{"formula": "In₃TeSeS", "sg": "#8", "xc": "PBE+D3(BJ)", "effective mass of electrons [mₑ]": 0.10}
{"formula": "FeLi₂O₃", "sg": "#12", "xc": "PBE+U", "mean density of states in a window of roughly ±0.4 eV centred on EF [states/eV per atom]": 0.280, "spin polarization near the Fermi level [%]": 100, "maximum spin magnetic moment on a single atom [Bohr magnetons]": 3.705}
{"formula": "CdCs₂Se₂O₆", "sg": "#166", "xc": "PBE", "V/N [Å³/atom]": 19.8, "lab value": "volume = 18.52 Å³/atom (298 K, diffraction)"}
{"formula": "barium aluminum niobate", "sg": "#123", "case": "lattice parameters set to Ba₂FeNbO₆ values", "xc": "PET-OMat-S (machine-learned potential)", "Hill shear modulus [GPa]": 81.30, "Young's modulus (Voigt–Reuss–Hill average) [GPa]": 197.9, "elastic tensor component C11 [GPa]": 240.5, "elastic tensor component C12 [GPa]": 77.97, "elastic tensor component C13 [GPa]": 81.91, "elastic tensor component C33 [GPa]": 130.0}
{"formula": "ScSb3Se2Te4", "case": "sheet, +2.4% uniaxial strain in its plane, at right angles to a shortest lattice vector", "xc": "PBE", "calculated band gap [eV]": 0.76}
{"formula": "CsTiBr3", "sg": "P63/mmc", "case": "+1% biaxial strain in the (0001) plane", "xc": "PW91", "remark": "doubtful: the k-mesh, or the interpolation on it, may be too coarse", "maximum spin magnetic moment on a single atom [Bohr magnetons]": 1.243}
{"formula": "CdTi₂Si", "sg": "#74", "xc": "PBEsol", "mass density [g/cm^3]": 6.162, "mean nearest-neighbour (NN) spacing [Å]": 2.692, "cell parameter a [Å]": 7.786, "b [Å]": 7.928, "c-axis length [Å]": 8.250}
{"formula": "HgZn3Se2Te2", "sg": "P3m1", "case": "-3% biaxial strain in the (0001) plane", "xc": "PBE", "lattice strain Δd/d0 of the (0001) planes [%]": 1.940}
{"formula": "MoCoB", "sg": "Pnma", "case": "-0.5% biaxial strain in the (010) plane", "xc": "PBE", "largest B–ligand distance in the first coordination shell [Å]": 2.411, "lattice strain Δd/d0 of the (010) planes [%]": 0.471}
{"formula": "YScN2", "sg": "P4/mmm", "xc": "rSCAN", "calculated band gap [eV]": 0.42}
{"formula": "MoZrSeTe₃", "sg": "#156", "xc": "rSCAN", "mean density of states in a window of roughly ±0.2 eV centred on EF [states/eV per atom]": 0.227}
{"formula": "Cu7MnAs4", "sg": "P-42m", "case": "at 1 GPa", "xc": "PBE", "V/N [Å³/atom]": 16.5}